Calculated properties

## TaTiMo2Si4 in Pm
PET-MAD-S 1.6 (machine-learned potential) results
cell volume per atom: 14 Å³ per atom

## monoclinic Ag-Mg-Bi compound AgMgBi in #12
r2SCAN+SOC results
cell volume per atom: 25 Å³ per atom

## orthorhombic KRbF4 (potassium rubidium fluoride) in #65
DFT-r2SCAN results
cell volume per atom: 18 Å³ per atom

## tetragonal HfGeTe in #129
DFT-PBEsol results
cell volume per atom: 21 Å³ per atom
experiment: volume 21.22 Å³/atom (diffraction)